Simulation summary

compound, space group, system, experiment, theory, remark, result
theta-TaN, P-6m2, at 3 GPa, -, DFT-PBEsol, -, "near-Fermi-level density of states (DOS, window half-width ≈ 0.2 eV) 0.035 states/eV per atom"
Al2PSb, P-4m2, at 1 GPa, -, DFT-PBE, -, calculated Eg 0.64 eV
c-BP, -, -, band gap 2.0 eV (298 K), GW (G0W0@PBE), -, calculated Eg 1.93 eV
Al1 Cu1 Pt2, "P3m1, No. 156", -, -, DFT-PBEsol, -, "near-Fermi-level density of states (DOS, window half-width ≈ 0.2 eV) 0.375 states/eV per atom; mean Fermi velocity ⟨vF⟩ 6.170 10⁵ m/s; Hill-averaged shear modulus GH 77.24 GPa; VRH-averaged elastic modulus E 205.9 GPa; stiffness matrix element C11 323.2 GPa; stiffness matrix element C12 154.6 GPa"
B2 TiRu, "Pm-3m, No. 221", at a pressure of 9 GPa, -, DFT-PBE, without LO-TO splitting, maximum zone-center phonon frequency (no LO-TO splitting) 239 1/cm
Ca1 Ni2 P2, "I4/mmm, No. 139", -, -, DFT (LDA), -, E_f -0.99 eV atom⁻¹
B1 Ga1 N1 P1, "P3m1, No. 156", +3% isotropic strain within the (0001) plane, -, DFT-r2SCAN, -, me* 0.23 m0
K2Te, Fm-3m, +1% biaxial strain in the (001) plane, -, DFT-PBEsol, doubtful, hole effective mass (harmonic mean over directions) 2.391 m0
Al1 B1 P2, "R3m, No. 160", -, -, PET-MAD-S 1.6 (machine-learned potential), -, volume per atom 15.9 Å³/atom
B1 LiH, -, -, -, WC, -, me* 0.28 m0
NbP, I41md, -, "C11 350 GPa (tetragonal non-centrosymmetric, single crystal, 77 K, ultrasound pulse-echo), C33 280 GPa (tetragonal, 1.8 K, ultrasound pulse-echo with density)", DFT-PBEsol, -, Hill-averaged shear modulus GH 117.1 GPa; VRH-averaged elastic modulus E 294.7 GPa; stiffness matrix element C11 350.2 GPa; stiffness matrix element C12 166.3 GPa; stiffness matrix element C13 133.8 GPa; stiffness matrix element C33 280.9 GPa
perovskite-type LuRh3B, -, -, -, DFT-PBEsol, without LO-TO splitting, maximum zone-center phonon frequency (no LO-TO splitting) 567 1/cm